First-principles data

Within DFT (PBEsol), iron zinc silicide (Fe2ZnSi) (space group P4/mmm, No. 123) is found to have a C12 of 165.0 GPa, a C13 of 160.6 GPa, a C44 of 152.9 GPa, a largest local spin magnetic moment μ_spin of 0.712 μB, a transverse acoustic velocity v_T in polycrystalline form of 3.682 km/s and a Θ_D (elastic) of 549.7 K.
Ni2CaGeSi (space group P4/nmm, No. 129) was studied in HISS (remark: doubtful), where its C12 equals 46.02 GPa.
intermetallic NbFe3 (space group Pm-3m, No. 221) (at the lattice parameters of VFe3) was studied in DFT (PBEsol), where its C12 equals 319.7 GPa, its C44 equals 200.3 GPa, its largest local spin magnetic moment μ_spin equals 0.815 μB, its Poisson's ratio (Hill) equals 0.335, its polycrystalline longitudinal sound velocity equals 7.436 km/s and its transverse acoustic velocity v_T in polycrystalline form equals 3.705 km/s.
intermetallic VPt3 (space group Pm-3m, No. 221) was studied in DFT (PBEsol), where its C12 equals 214.6 GPa, its C44 equals 155.0 GPa, its largest local spin magnetic moment μ_spin equals 1.430 μB, its Poisson's ratio (Hill) equals 0.303, its polycrystalline longitudinal sound velocity equals 4.907 km/s and its transverse acoustic velocity v_T in polycrystalline form equals 2.607 km/s. Experiment gives VPt3 (phase not stated) an ordered moment of 1 μB (for V, 1.7 K, atomically ordered).
UGeS (space group I4/mmm, No. 139) was studied in DFT (PBEsol), where its C12 equals 117.2 GPa, its C13 equals 48.22 GPa, its C33 equals 177.4 GPa, its C44 equals 76.96 GPa, its Poisson's ratio (Hill) equals 0.220 and its polycrystalline longitudinal sound velocity equals 4.582 km/s.
Within r2SCAN meta-GGA, Fe3Si (space group Fm-3m) is found to have a C12 of 168.7 GPa, a C44 of 130.7 GPa, a largest local spin magnetic moment μ_spin of 2.652 μB and a Poisson's ratio (Hill) of 0.365. Experiment gives Fe3Si (Fm-3m) a C12 of 156 GPa (single crystal, 293 K, ultrasonic), a C44 of 135.55 GPa (DO3) and an ordered moment of 1.2 μB (for Fe).
CuCrTe2 (space group R-3m) was studied in DFT (PBEsol), where its C12 equals 27.48 GPa, its C13 equals 43.39 GPa, its C33 equals 193.9 GPa, its C44 equals 3.15 GPa, its largest local spin magnetic moment μ_spin equals 3.030 μB and its Poisson's ratio (Hill) equals 0.392.
intermetallic MnFePd2 (space group I4/mmm, No. 139) (at the lattice parameters of TiFePd2) was studied in DFT (PBEsol), where its C12 equals 147.2 GPa, its C13 equals 124.3 GPa, its C33 equals 230.3 GPa, its C44 equals 81.80 GPa, its largest local spin magnetic moment μ_spin equals 3.626 μB and its Poisson's ratio (Hill) equals 0.329.